| formula | space group | system | functional | remark | result | expt. |
|---|---|---|---|---|---|---|
| GeSnO4 | #65 | - | GW (G₀W₀@LDA) | - | calculated band-gap energy 2.9 eV | - |
| Mn3Co5 | #229 | - | DFT (PBEsol) | - | net magnetization 2.1 μB/atom | - |
| Nb5C2N3 | #12 | - | PBE+SOC | - | calculated band-gap energy 0.0 eV | - |
| demicheleite-(Br) (bismuth sulfobromide) | - | (100)-plane biaxial strain: -1.5% | PBE+D3(BJ) | - | a-axis lattice constant 8.257 Å; unit-cell parameter b 3.994 Å; unit-cell parameter c 9.582 Å; mass per unit volume 6.747 g/cc; avg. NN distance r_NN 2.768 Å; shortest Bi–X distance (X in the first shell) 2.635 Å | BiSBr (Pnma): a = 8.155, b = 4.064, c = 9.86 Å (powder X-ray diffraction, on the paper's own axes); unstrained BiSBr (Pnma): density 6.83 g/cm³ (298 K, X-ray) |
| LaMn2Si2 | #139 | - | revPBE | - | net magnetization 0.7 μB/atom | saturation moment per atom 0.616 μB (ThCr2Si2 type, powder, 4.2 K, at 20 kOe, Faraday method) |
| PtNiGeSi | #6 | - | DFT (PBE) | - | near-Fermi-level density of states (DOS, window half-width ≈ 0.2 eV) 0.274 states/eV per atom | - |
| Sr2SnHfO6 | P4/mmm | at 8 GPa | HSE06@PBE | - | calculated E_g (direct) 5.290 eV | - |
| bismuth antimonate | #65 | (001)-plane biaxial strain: -0.8% | MACE-MPA-0 (machine-learned potential) | - | strain energy per atom 1.437 meV per atom; avg. in-plane stress (+ = tension) -1.964 GPa | - |
| ScZn3B | #221 | - | PET-MAD-S 1.6 (machine-learned potential) | - | V/N 15 A^3/atom | - |
| MgHgSe2 | #160 | - | PBE0@PBE | - | calculated band-gap energy 1.7 eV | - |
| HgZnS2 | P3m1 | +2% biaxial strain in the (11-20) plane | DFT (r2SCAN) | - | (11-20) out-of-plane strain -2.021 % | - |
| CaZnO2 | #156 | (11-20)-plane biaxial strain: -4.5% | DFT-LDA | - | V/N 14 A^3/atom | - |
| ZrSnS4 | - | sheet | DFT-LDA | - | conduction band minimum below the vacuum level 6.6 eV | - |
| CoCu3Al3 | R3m | +1.2% biaxial strain in the (0001) plane | DFT (PBEsol) | - | V/N 13 A^3/atom | - |
| CoV2O6 | C2/m | - | DFT (PBEsol) | - | ΔH_f -2.0 eV atom⁻¹ | - |
| ZrTaN2 | #187 | with the lattice vectors of ZrMoN2 | DFT (PBE) | - | avg. NN distance r_NN 2.112 Å; Ta-site bond length averaged over the 5 nearest neighbours 2.160 Å | - |
| MnCoPdNi | Pmmm | - | DFT (PBE) | - | ⟨v_F⟩ 2.765 10⁵ m/s; spin polarization near the Fermi level -37.54 %; maximum local spin moment 3.405 μ_B | - |
| CdHgSSe | #156 | under biaxial strain of +2% in the (0001) plane, other dimensions fixed | MACE-MPA-0 (machine-learned potential) | - | strain energy per atom 6.645 meV per atom; avg. in-plane stress (+ = tension) 1.784 GPa | - |
| RuIrGeSi | #99 | (001)-plane biaxial strain: +0.5% | DFT (PBEsol) | - | near-Fermi-level density of states (DOS, window half-width ≈ 0.2 eV) 0.503 states/eV per atom; ⟨v_F⟩ 4.661 10⁵ m/s; strain energy per atom 0.688 meV per atom; avg. in-plane stress (+ = tension) 1.549 GPa | - |
| Ir2CoNi5Si8 | #6 | at 3 GPa | PET-OMAD-S (machine-learned potential) | - | V/N 12 A^3/atom | - |
| RuCoNi2 | #187 | - | DFT (PBE) | - | net magnetization 0.7 μB/atom | - |
| Al4Se3Te3 | #10 | - | DFT (PBE) | doubtful: it includes the strain energy of another functional's geometry | ΔH_f -0.5 eV atom⁻¹ | - |
| MnCoNiAl | #99 | sheared by +0.75% between the [110] and [001] axes | DFT (PBE) | - | near-Fermi-level density of states (DOS, window half-width ≈ 0.2 eV) 0.482 states/eV per atom; spin polarization near the Fermi level 31.72 %; maximum local spin moment 3.089 μ_B | - |
| CaTaPd4P4 | C2/m | - | DFT (r2SCAN) | - | Ta-site bond length averaged over the 8 nearest neighbours 2.681 Å | - |